Calculated properties

PBEsol predicts that MnCrAsP (space group Pm, No. 6) (superlattice period 1 + 1) has a density of states within about 0.4 eV of the Fermi level of 0.710 states/eV per atom, a spin polarisation near the Fermi level of 4.24 % and a largest spin moment on one atom of 1.952 μB.
HSE06 predicts that ordered ScHf2As0.5P0.5 (space group C2/m, No. 12) (superlattice period 2 + 2) has a volume of 20.1 Å³/atom.
EV93 gives GaInZnCu4Mn (space group P4mm, No. 99) (superlattice period 2 + 2) a calculated band gap of 0.00 eV.
mTASK predicts that InBiP2 (space group R3m, No. 160) has a density of states within about 0.4 eV of the Fermi level of 0.309 states/eV per atom.
OFR2 gives ordered Ta0.5Nb0.5VCr (space group P-4m2, No. 115) (superlattice period 2 + 2) a formation energy of -0.12 eV/atom.
mBEEF gives LaAlY2Ag4 (space group P4/nmm) (2 + 2 superlattice) a density of states within about 0.4 eV of the Fermi level of 0.643 states/eV per atom.
PET-MAD-S 1.6+D3(BJ) (machine-learned potential) predicts that ZnAs2 (space group I4122) has a formation energy of -0.12 eV/atom. Measurements on ZnAs2 (P21/c) find a formation enthalpy of -10 kcal/mol (298 K).
SG4 predicts that indium monosulfide (space group Fm-3m, No. 225) has a volume of 21.6 Å³/atom. In the lab, InS (Pnnm) shows a volume of 23.29 Å³/atom (diffraction).
r²SCAN gives InCoMn2 (space group F-43m, No. 216) (remark: not the ground state) a net magnetic moment of 2.08 μB/atom. In the lab, it shows a saturation moment per atom of 0.475 μB (polycrystal, 5 K, SQUID).
PET-OMat-S (machine-learned potential) predicts that Sc6AsPS4 (space group Pmmn, No. 59) (superlattice period 2 + 2) has a shear modulus (Hill average) of 55.26 GPa, a Young's modulus (Hill average) of 138.7 GPa, a Poisson's ratio (Hill average) of 0.255, a longitudinal speed of sound in a polycrystal of 6.674 km/s, a transverse speed of sound in a polycrystal of 3.826 km/s and an elastic Debye temperature of 478.7 K.
r²SCAN gives SnGaBaH (space group P3m1, No. 156) a volume of 24.2 Å³/atom.
r²SCAN predicts that Zn2HgSeTe2 (space group C222, No. 21) has a density of 7.106 g/cm³, a mean distance to the nearest neighbour of 2.651 Å, a lattice constant a of 4.258 Å, a lattice constant b of 7.452 Å, a lattice constant c of 9.802 Å and a mean distance from Hg to its 4 nearest neighbours of 2.845 Å.
r²SCAN gives Ni4SnBiSb2 (space group Pmm2) (2 + 2 superlattice) a mean distance from Bi to its 7 nearest neighbours of 2.784 Å.
PET-OMat-S (machine-learned potential) predicts that AlSnGaNi2 (space group P2/c, No. 13) (superlattice period 2 + 2) has a bulk modulus of 113 GPa.
HSE06 gives Cs2BiSbS4 (space group R3m) (2 + 2 superlattice) a hole mass (harmonic mean over directions) of 1.692 m_e.
HSE06 gives Bi2Zn2Cd (space group P-3m1, No. 164) a density of states within about 0.4 eV of the Fermi level of 0.249 states/eV per atom.